Simulation summary

Q: What does GGA-PBEsol give for NbNi3 in Pmmn (-0.75% biaxial strain in the (001) plane)?
A: The density of states within about 0.2 eV of the Fermi level is 0.630 states/eV per atom, the energy relative to the unstrained cell is 1.780 meV/atom and the mean in-plane stress, positive in tension is -2.949 GPa.

Task: estimate the r²SCAN result for TaWC2 in P4/mmm ((100) in-plane biaxial strain of +1.2%).
Answer: density of states within about 0.2 eV of the Fermi level 0.397 states/eV per atom, mean Fermi velocity 8.432 10⁵ m/s and mean in-plane stress, positive in tension 7.613 GPa

Q: What does GGA-PBE give for MgTl2C2 in P-3m1?
A: The density is 8.608 g/cm³, the mean distance to the nearest neighbour is 2.394 Å and the lattice constant a is 3.709 Å.

Q: What does optB88-vdW give for InBN2 in R3m (under 2.5 GPa pressure)?
A: The volume is 10.6 Å³/atom.

When unstrained NiAl (Pm-3m) is measured, the bulk modulus is 166 GPa.
Q: What does EAM (force field) give for nickel monoaluminide in P4/mmm (in the TiAl lattice)?
A: The bulk modulus is 45 GPa.

Task: estimate the GGA-PBE result for InScO3 in R3c (under 20 GPa pressure).
Answer: electron effective mass 0.43 m_e

Task: estimate the GGA-PBEsol result for Ba2PbGeO6 in P4/mmm.
Answer: formation energy -2.03 eV/atom

Q: What does MACE-MPA-0 (machine-learned potential) give for InLiO in P4/mmm (+1% biaxial strain in the (001) plane) (remark: without LO-TO splitting)?
A: The highest zone-center phonon is 361 cm-1.

Q: What does PET-OMat-S (machine-learned potential) give for TiWCo2 in P4/mmm?
A: The bulk modulus is 212 GPa.

Task: estimate the rev-vdW-DF2 result for GeBi2Sb2S7 in P-3m1.
Answer: formation energy -0.40 eV/atom

Q: What does r²SCAN give for a nanosheet of copper tungsten sulfide (remark: doubtful)?
A: The lowest optical phonon at the zone centre (negative if imaginary) is 81.44 cm⁻¹.

Q: What does revPBE give for LiCuBi2S6 in R3?
A: The density of states within about 0.2 eV of the Fermi level is 0.679 states/eV per atom.

Task: estimate the SevenNet-0 (machine-learned potential) result for SnSiO4 in Cc.
Answer: bulk modulus 19 GPa

Task: estimate the GGA-PBE result for NaLiTaNbO6 in C2 ((100) in-plane biaxial strain of +2%) (remark: doubtful).
Answer: hole mass (harmonic mean over directions) 2.371 m_e

Q: What does r²SCAN give for NiAuAgPb in R-3m (at 5 GPa)?
A: The density of states within about 0.2 eV of the Fermi level is 0.408 states/eV per atom.

Task: estimate the GGA-PBEsol result for La4O3S3 in P2/m (at 6 GPa) (remark: doubtful).
Answer: hole mass (harmonic mean over directions) 0.629 m_e

As measured, Si (Fd-3m) has a volume of 20.02 Å³/atom (diffraction).
Q: What does LAK give for c-elemental silicon?
A: The volume is 20.4 Å³/atom.

Q: What does CHGNet 0.3.0+D3(BJ) (machine-learned potential) give for antimony tritelluride in R-3m ((0001) in-plane biaxial strain of -1.5%)?
A: The lowest optical phonon at the zone centre (negative if imaginary) is 16.08 cm⁻¹.

Task: estimate the HSE result for ZrSiTe in P4/nmm (-3% uniaxial strain along [110]).
Answer: computed band gap 0.00 eV

Q: What does vdW-DF-cx give for PbCdO2 in Pmma (remark: doubtful: it relaxed to a cell whose proportions differ from the given one's by over 8%)?
A: The bulk modulus is 105 GPa.

Q: What does GGA-PBEsol give for double perovskite Cs2AgInF6?
A: The bulk modulus is 47 GPa.

Task: estimate the GGA-PBE result for hafnium titanate in P-4m2.
Answer: volume 10.8 Å³/atom

Q: What does GGA-PBE give for SnSi2O6 in C2?
A: The computed band gap is 3.21 eV.

Task: estimate the PET-OMAD-S (machine-learned potential) result for Co2NiSi6 in P-3m1.
Answer: volume 12.6 Å³/atom

Q: What does MACE-MPA-0 (machine-learned potential) give for ZrCrNbN3 in Imm2?
A: The lowest optical phonon at the zone centre (negative if imaginary) is 55.95 cm⁻¹.

Task: estimate the Stillinger-Weber (force field) result for Cd3Hg3Zn2Se8 in Cmm2 (+2.4% biaxial (001) strain at constant perpendicular cell length) (remark: without LO-TO splitting).
Answer: highest zone-center phonon 284 cm-1

Q: What does PET-OMat-S (machine-learned potential) give for Cu6InBi in Pmm2 ((001) in-plane biaxial strain of +2.4%)?
A: The energy relative to the unstrained cell is 5.529 meV/atom and the mean in-plane stress, positive in tension is 2.293 GPa.

In experiments on unstrained LuRu3B2 (P6/mmm), the band gap is 0 eV (a metal, no gap).
Task: estimate the rSCAN result for LuRu3B2 in P6/mmm (+3% biaxial strain in the (0001) plane, other dimensions held).
Answer: computed band gap 0.00 eV

Q: What does GGA-PBE give for dipalladium silicide in I4/mmm?
A: The lowest optical phonon at the zone centre (negative if imaginary) is 154.6 cm⁻¹.

Task: estimate the GGA-PBEsol result for MoFeNi2 in Pmmm ((001) in-plane biaxial strain of +2%).
Answer: longest distance from Fe to its first shell of neighbours 2.594 Å and strain normal to the (001) plane -1.208 %

Task: estimate the GW (G₀W₀@PBE) result for Al2PAs in P3m1 (-3% [0001] uniaxial strain, lateral dimensions fixed).
Answer: computed smallest direct gap 2.621 eV

Task: estimate the PBE+D3(BJ) result for Ta3NbS8 in Pmm2 ((010) in-plane biaxial strain of +0.5%) (remark: doubtful).
Answer: density of states within about 0.4 eV of the Fermi level 0.628 states/eV per atom